DFT results

Task: estimate the TM result for Ni₄P₂O₉ (#62) (remark: doubtful: it includes the strain energy of another functional's geometry).
Answer: formation enthalpy -1.48 eV/atom

Q: What does r2SCAN+rVV10 give for RhCu₂ (#63) (remark: doubtful: it includes the strain energy of another functional's geometry)?
A: The formation enthalpy is 0.07 eV/atom.

Q: What does HSE give for strontium plumbate (SrPbO₃) (#140)?
A: The formation enthalpy is -1.67 eV/atom.
In the lab, SrPbO3 (Pnma) shows a formation enthalpy of -949.4 kJ/mol (powder, 298.15 K, isoperibol solution calorimetry in 6M HCl).

Q: What does GGA-PBEsol give for LaCuTa₂O₇Cl (#123)?
A: The formation enthalpy is -2.59 eV/atom.

Q: What does PET-OMat-S (machine-learned potential) give for ordered Cd₀.₆Mg₀.₄Se₀.₆Te₀.₂S₀.₂ (#8)?
A: The formation enthalpy is -0.84 eV/atom.

Q: What does LDA give for Hf3S5Te (P3m1) (remark: doubtful: it includes the strain energy of another functional's geometry)?
A: The formation enthalpy is -1.54 eV/atom.

Task: estimate the r2SCAN+SOC result for TaNbInC (#164).
Answer: formation enthalpy -0.53 eV/atom

Task: estimate the r²SCAN result for W₁₇O₄₇ (#10) (remark: doubtful: it includes the strain energy of another functional's geometry).
Answer: formation enthalpy -2.31 eV/atom